PBEsol gives an orthorhombic PdS2(0 1 0) slab (No. 61) (5.6-Å-thick slab) a theoretical smallest direct gap of 0.787 eV.
PBE gives the (11-20) surface of MgZnO2 (R-3m) (4.6 Å film) a theoretical smallest direct gap of 0.245 eV. In the lab, MgZnO2 (alloy, P63mc) shows a band gap of 4.5 eV (film).
HSE06@PBE gives a two-dimensional (2D) nanosheet of rhombohedral InGaS2 (No. 160) (1L) a theoretical smallest direct gap of 2.961 eV.
PBEsol predicts that a tetragonal Cd2ZnS2Se(1 0 0) slab (No. 119) (6.1-Å-thick slab) has a theoretical smallest direct gap of 1.522 eV.